Simulation summary

Calculations on InGaSe2 in I222 with HSE06 yield a theoretical band gap of 0.50 eV. With PBEsol, we obtain for PbRuO4 in P-421m (under biaxial strain of -3% in the (100) plane) a theoretical band gap of 0.00 eV. Calculations on Sc2InN3 in P-3m1 (+2% uniaxial strain along [0001], other dimensions held) with PBEsol yield a mean electron effective mass of 0.48 electron masses. Calculations on Pt3Hg in Pm-3m (+1.6% (111) biaxial strain, out-of-plane dimension fixed) with PBEsol yield a density of states within about 0.2 eV of the Fermi level of 1.024 states/eV per atom, a mean Fermi velocity of 3.741 10⁵ m/s, an energy relative to the unstrained cell of 11.60 meV/atom and a mean in-plane stress, positive in tension of 6.922 GPa. Calculations on Ta5Cr3Al2C6 in P3m1 (under biaxial strain of -1.5% in the (0001) plane) with PET-OMat-S (machine-learned potential) yield an energy relative to the unstrained cell of 6.976 meV/atom and a mean in-plane stress, positive in tension of -5.986 GPa. Calculations on OsCo in Pm-3m with PET-OMat-S (machine-learned potential) yield a volume of 12.6 Å³ per atom. Calculations on In2Sb2S3Te3 in Cm with PBEsol yield a formation energy of -0.24 eV per atom. Experimentally, Cd0.75Hg0.25Te (alloy, F-43m) has an optical gap of 1.03 eV (film, electrodeposited, annealed at 300 C, optical absorption). Calculations on Cd3HgTe4 in Cm (+2% (100) biaxial strain, out-of-plane dimension fixed) with LDA (remark: doubtful: the gap is so narrow that the bands may be crossed or inverted) yield a theoretical smallest direct gap of 0.100 eV. As measured, Al (cubic, Fm-3m) at ambient pressure has a melting point of 660 °C. Calculations on face-centered cubic aluminium (under 6 GPa) with r2SCAN yield a density of states within about 0.2 eV of the Fermi level of 0.325 states/eV per atom, a mean Fermi velocity of 15.60 10⁵ m/s and a melting point of 1471 K. Measurements on CdTe (F-43m) find a highest zone-centre phonon of 141 cm⁻¹ (Raman scattering). Calculations on zinc-blende cadmium(II) telluride in F-43m with PBEsol (remark: without LO-TO splitting) yield a highest zone-center phonon frequency of 142 cm⁻¹. With rigid-ion Morse (force field), we obtain for cubic barium titanium oxide in Pm-3m (uniaxial strain ∥ [111]: +1%) an energy relative to the unstrained cell of 1.218 meV/atom and a uniaxial stress, positive in tension of 3.039 GPa. Experimentally, unstrained SnS (herzenbergite, Pnma) has a band gap of 1.1 eV (indirect). With GW (G₀W₀@PBE), we obtain for SnS (stannous sulfide) in Pnma (under biaxial strain of -0.8% in the (010) plane) (remark: doubtful: the k-points may have missed a band edge, or a crossing of bands) a theoretical band gap of 0.92 eV. With PBEsol, we obtain for Ga3AlPAs3 in Pm a volume of 22.1 Å³ per atom. Calculations on MgAl2N2F2 in F-43m with SCAN (remark: doubtful: it includes the strain energy of another functional's geometry) yield a formation energy of -1.98 eV per atom. Calculations on SnSiO4 in Pc (under biaxial strain of +2% in the (001) plane) with r2SCAN yield a volume of 16.2 Å³ per atom. Calculations on FePdNi6 in P4/mmm with PET-OMat-S (machine-learned potential) (remark: without LO-TO splitting) yield a highest zone-center phonon frequency of 277 cm⁻¹. Calculations on MoRu2Ir2Al4 in P3m1 with rSCAN yield a density of states within about 0.2 eV of the Fermi level of 0.710 states/eV per atom. With LDA, we obtain for Na6CdBr8 in Fm-3m (using the Na6CdCl8 cell parameters) a mean electron effective mass of 0.35 electron masses. Calculations on WMo in Cmmm with LAK yield a lowest optical phonon at the zone centre (negative if imaginary) of 118.1 cm⁻¹. With optB86b-vdW, we obtain for In2PSb in R3m (under 8 GPa) (remark: doubtful) a density of states within about 0.2 eV of the Fermi level of 0.032 states/eV per atom. With r2SCAN, we obtain for VWO5 in I4mm (under 2.5 GPa) a change in volume of -1.735 %. With PBEsol, we obtain for WNb in Pm-3m (under 4 GPa) a density of states within about 0.2 eV of the Fermi level of 0.553 states/eV per atom and a mean Fermi velocity of 8.609 10⁵ m/s. With optB88-vdW, we obtain for LuScO2I2 in P4mm (using the LuScO2Br2 cell parameters) a theoretical band gap of 2.20 eV. Calculations on Ba2LaCu2TlO7 in Pmm2 (+0.5% uniaxial strain along [001]) with r2SCAN yield a longest distance from Ba to its first shell of neighbours of 2.939 Å and a mean transverse strain of -0.163 %. With PBE, we obtain for In2GaAlO6 in Cm a hole mass (harmonic mean over directions) of 3.711 m_e. Experiment gives unstrained ThO2 (Fm-3m) a volume of 14.63 Å³/atom (diffraction). Calculations on thorianite (thorium oxide) (under biaxial strain of -2% in the (001) plane) with r2SCAN yield a volume of 14.3 Å³ per atom. Calculations on NbTi3Si3Ge in Pm with PBEsol yield a formation energy of -0.54 eV per atom. As measured, unstrained GaN (2H, P63mc) has a band gap of 3.39 eV (direct). With GW (G₀W₀@PBE), we obtain for wurtzite GaN in P63mc (+2.4% biaxial strain in the (11-20) plane) a theoretical smallest direct gap of 2.402 eV. With PBE, we obtain for Sc3Co4Ge4 in Immm a net magnetic moment of 0.00 μB per atom. Calculations on Ta2Nb2WC5 in R-3m (under biaxial strain of -2% in the (0001) plane) with PBEsol yield a strain normal to the (0001) plane of 1.696 %. Calculations on hexagonal tungsten silicide in P6222 with HSE06 yield a theoretical smallest direct gap of 1.201 eV. Calculations on a sheet of PtAsF (+3% uniaxial strain in its plane, at right angles to a shortest lattice vector) with HSE06 yield a theoretical band gap of 2.67 eV.